crystal, symmetry, system, method, remark, result, expt.
FeSe2, P-3m1, -, DFT (LDA), not the ground state, average DOS within approximately ±0.2 eV of the Fermi level 1.049 states/eV per atom; Fermi velocity averaged over the Fermi surface 2.042 10⁵ m/s; spin polarisation near the Fermi level -58.04 %; highest spin moment of any atom 1.314 Bohr magnetons, -
ferroelectric NaNO2, -, -1% uniaxial strain along [010], PBEsol+D3, -, atomic volume 12.9 Å3/atom, "unstrained NaNO2 (Imm2): volume 13.00 Å³/atom (30 K, diffraction)"
Cu12Sn3Sb, Pmm2, -0.75% biaxial strain in the (001) plane, DFT-r2SCAN, -, maximum distance from Cu to its first-shell neighbors 3.092 Å; strain along the (001) plane normal 1.083 %, -
CsBiNb2O7, P4/mmm, -, DFT-PBEsol, -, calculated Eg^dir 2.006 eV, -
CoPdNi, P3m1, -1.5% biaxial strain in the (11-20) plane, MACE-MPA-0 (machine-learned potential), -, atomic volume 12.5 Å3/atom, -
NbMo3S8, Imm2, -1.6% uniaxial strain along [100], PBE+D3(BJ), -, atomic volume 17.3 Å3/atom, -
α-Ti, P6_3/mmc, "+2.25% uniaxial strain along [0001], other dimensions held", DFT (LDA), -, frequency of the lowest Γ-point optical mode (negative values denote imaginary frequencies) 100.3 1/cm, -
C3Si3N8, R3, -, PET-OMat-S+D3(BJ) (machine-learned potential), -, formation energy -0.28 eV/atom, -
LiAlO2, R-3m, -, SevenNet-0 (machine-learned potential), -, atomic volume 10.0 Å3/atom, LiAlO2 (P41212): volume 10.52 Å³/atom (diffraction)
Ga3PAs2, P3m1, on the lattice of Al3PAs2, DFT-PBE, -, electron effective mass m* 0.04 m_e, -
Mg2CdZn5O8, Cm, +1% biaxial strain in the (001) plane, DFT-r2SCAN, -, orientationally averaged effective hole mass (harmonic average) 0.865 m_e; strain energy per atom 1.201 meV/atom; mean biaxial stress (tension positive) 1.603 GPa, -
hexagonal FeTe, -, -, DFT-r2SCAN, -, average DOS within approximately ±0.2 eV of the Fermi level 0.844 states/eV per atom; Fermi velocity averaged over the Fermi surface 3.391 10⁵ m/s; spin polarisation near the Fermi level -45.82 %; highest spin moment of any atom 2.543 Bohr magnetons, "FeTe (P4/nmm): ordered moment 2.3 μB (for Fe, approximate)"
Pb3HfTi2O9, Cmmm, -, MACE-MPA-0 (machine-learned potential), without LO-TO splitting, highest-frequency Γ mode without LO–TO splitting 797 1/cm, -
In2Ga2SeTe3, Pmm2, at 3 GPa, DFT-PBEsol, -, atomic volume 24.6 Å3/atom, -
WMn3Zn4, P4/mmm, -, DFT-PBEsol, -, crystal density 9.491 g cm⁻³; ⟨dNN⟩ 2.558 Å; cell length a 6.198 Å; cell parameter along the c axis 2.779 Å; avg. NN distance at the W site (14 neighbors) 2.809 Å, -
NbWMoS6, Cm, -1% biaxial strain in the (100) plane, optB88-vdW, -, average DOS within approximately ±0.2 eV of the Fermi level 0.358 states/eV per atom; strain energy per atom 1.581 meV/atom; mean biaxial stress (tension positive) -1.344 GPa, -